Simulation summary

| Crystal | Symmetry | Case | Functional | Remark | Result | expt. |
|---|---|---|---|---|---|---|
| Hf8NiCo3 | P4/mmm | - | r2SCAN meta-GGA | - | near-Fermi-level density of states (DOS, window half-width ≈ 0.4 eV) 0.827 states/eV per atom; spin polarization near the Fermi level -7.76 %; largest local spin magnetic moment μ_spin 1.516 Bohr magnetons | - |
| In4AlGa5As8Bi2 | C2 | +1.5% shear strain between [010] and [100] | r2SCAN meta-GGA | - | mean NN distance 2.541 Å; minimum first-shell coordination distance d_min of As 2.485 Å; longest As–neighbour distance in the first coordination sphere 2.645 Å | - |
| GaAl4As2Sb3 | I-4m2 | biaxial ε_∥ = -1%, (001) plane | DFT (PBEsol) | - | directional harmonic mean hole mass ⟨1/m_h*⟩⁻¹ 0.165 m_0; strain energy 1.534 meV atom⁻¹; avg. in-plane stress (+ = tension) -0.915 GPa | - |
| chromium titanium aluminum carbide | P6_3/mmc | under uniaxial strain of +2% in the [0001] direction, other dimensions fixed | MACE-MPA-0 (machine-learned potential) | - | strain energy 3.953 meV atom⁻¹; σ_uniaxial (tensile > 0) 5.843 GPa | - |
| CrRuIrGa | R3m | under uniaxial strain of +2% in the [1-100] direction, other dimensions fixed | DFT (PBEsol) | doubtful: the average over energy may be far from the value at the Fermi level itself, and can even change the other way | near-Fermi-level density of states (DOS, window half-width ≈ 0.4 eV) 0.533 states/eV per atom | - |
| WMn2Ge | P4/mmm | biaxial ε_∥ = +2.25%, (001) plane | r2SCAN-L | - | near-Fermi-level density of states (DOS, window half-width ≈ 0.2 eV) 0.421 states/eV per atom; mean magnitude of the group velocity on the Fermi surface 3.376 10⁵ m/s; strain energy 18.44 meV atom⁻¹; avg. in-plane stress (+ = tension) 9.458 GPa | - |
| Cu5Si | Amm2 | - | DFT (PBEsol) | - | calculated VBM–CBM gap 0.00 eV | - |
| SnCdTeSe | P4/mmm | external pressure of 2 GPa | r2SCAN meta-GGA | - | average volume per atom 26.7 Å³/atom | - |
| Sn6H16O4P2 | P-1 | (100) biaxial strain, ε_∥ = +1.5%, ε_⊥ = 0 | r2SCAN+D3(BJ) | - | calculated VBM–CBM gap 2.73 eV | - |
| 2H-tungsten telluride | P6_3/mmc | - | DFT-LDA | - | strong-absorption onset (α = 10 μm⁻¹) 1.391 eV; reflectance (589 nm) 47.00 %; optical constant n at 589 nm 4.747; extinction coefficient at 589 nm 1.671; optical constant n at 193 nm 1.584; extinction coefficient at 193 nm 1.973 | - |
| Nb4Ag | Fmmm | - | MACE-MPA-0 (machine-learned potential) | - | incompressibility 167 GPa | - |
| C10H14FeN4O12 | P-1 | - | r2SCAN+rVV10 | - | average volume per atom 8.6 Å³/atom | volume 9.23 Å³/atom (292 K, diffraction) |